| compound | symmetry | system | theory | remark | result | experiment |
|---|---|---|---|---|---|---|
| alpha-LiAlO2 | R-3m | +1.2% biaxial strain in the (0001) plane | PBE | without LO-TO splitting | top optical phonon 690 cm-1 | - |
| PbSrTa2O6 | P4/mmm | - | r2SCAN | - | volume 13.2 Å³/atom | - |
| magnesium silicon arsenide (MgSiAs2) | Pna2_1 | - | PBEsol | - | density 3.574 g/cm³; mean distance to the nearest neighbour 2.412 Å; lattice constant a 6.838 Å; lattice constant b 8.332 Å; lattice constant c 6.597 Å; mean distance from the As site to its 2 nearest neighbours 2.361 Å | - |
| Li3TaO4 | Pmn21 | - | PBE | - | volume 11.6 Å³/atom | Li3TaO4 (C2/c): volume 9.39 Å³/atom (diffraction) |
| Fe3C4 | Fd-3m | - | PBE | - | density of states within about 0.4 eV of the Fermi level 0.764 states/eV per atom; spin polarisation near the Fermi level 20.64 %; largest spin moment on one atom 1.441 μB | - |
| ScPb2NbO6 | Pmm2 | +1.6% uniaxial strain along [010] | PBEsol | doubtful | hole mass (harmonic mean over directions) 0.525 m_e | - |
| Cd2InGaO5 | P6_3/mmc | lattice fixed to that of Zn2InGaO5 | PBE | - | mean distance to the nearest neighbour 2.001 Å; mean distance from the Cd site to its 4 nearest neighbours 2.084 Å | - |
| zincblende cadmium(II) telluride | F-43m | - | PBEsol | - | lattice constant a 6.489 Å; density 5.834 g/cm³; mean distance to the nearest neighbour 2.810 Å | a = 6.48 Å (β, cubic), density 5.86 g/cm³ (300 K) |
| Sn3S5Se | P3m1 | under uniaxial strain of -3% in the [0001] direction | PBE+D3(BJ) | - | calculated smallest direct gap 1.232 eV | - |
| CrFeNi2P2 | P-62m | under biaxial strain of +3% in the (0001) plane, other dimensions fixed | PBE | - | mean distance to the nearest neighbour 2.312 Å; shortest distance from Cr to its first shell of neighbours 2.408 Å; longest distance from Cr to its first shell of neighbours 2.747 Å | - |
| InAlPAs | R3m | -1% biaxial strain parallel to (0001) | GFN1-xTB (tight binding) | without LO-TO splitting | top optical phonon 397 cm-1 | - |
| TiCoNi2Al2 | Amm2 | - | PBEsol | - | volume 12.2 Å³/atom | - |
| cubic palladium diselenide | - | -1.5% biaxial strain parallel to (110) | PET-OMAD-S (machine-learned potential) | - | volume 19.2 Å³/atom | unstrained PdSe2 (Pbca): volume 21.20 Å³/atom (diffraction) |
| AlBN2 | Pmma | - | rVV10 | - | volume 12.1 Å³/atom | - |
| SbFeO3 | R3c | - | PBE+U | - | largest spin moment on one atom 4.240 μB | - |
| MgCo16Al12 | I-43m | - | PBE | - | lattice constant a 8.967 Å | - |
| hafnium orthosilicate (HfSiO4) | P-6m2 | -1% biaxial strain parallel to (10-10) | r2SCAN | - | volume 22.8 Å³/atom | unstrained HfSiO4 (I41/amd): volume 10.73 Å³/atom (diffraction) |
| strontium titanium oxide (SrTiO3) | P4mm | - | PBEsol | doubtful; without LO-TO splitting | top optical phonon 545 cm-1 | SrTiO3 (cubic perovskite, Pm-3m): highest zone-centre phonon 544 cm⁻¹ (single crystal, 300 K, infrared ellipsometry) |
| CuZn5O6 | Cm | - | BLYP | - | largest spin moment on one atom 0.000 μB | - |
| CoNi2Cu3Sn2 | Pm | under uniaxial strain of +3% in the [100] direction | PBEsol | - | lattice constant a 4.840 Å; lattice constant b 4.193 Å; lattice constant c 5.163 Å; density 9.579 g/cm³; mean distance to the nearest neighbour 2.549 Å; shortest distance from Co to its first shell of neighbours 2.579 Å | - |
| hexagonal gallium(III) phosphide | - | - | r2SCAN | - | energy relative to the zinc blende structure 10.54 meV/atom | - |
| Rb2PtC2 | P-3m1 | - | LDA | - | volume 24.3 Å³/atom | volume 26.08 Å³/atom (diffraction) |
| FeCoNi | Imm2 | +3% biaxial strain parallel to (001) | LDA | - | density of states within about 0.2 eV of the Fermi level 1.303 states/eV per atom; mean Fermi velocity 2.293 10⁵ m/s; spin polarisation near the Fermi level -72.96 %; largest spin moment on one atom 2.575 μB | - |
| Ag3Bi2PSe6 | P-3m1 | - | PET-MAD-S 1.6 (machine-learned potential) | without LO-TO splitting | top optical phonon 252 cm-1 | - |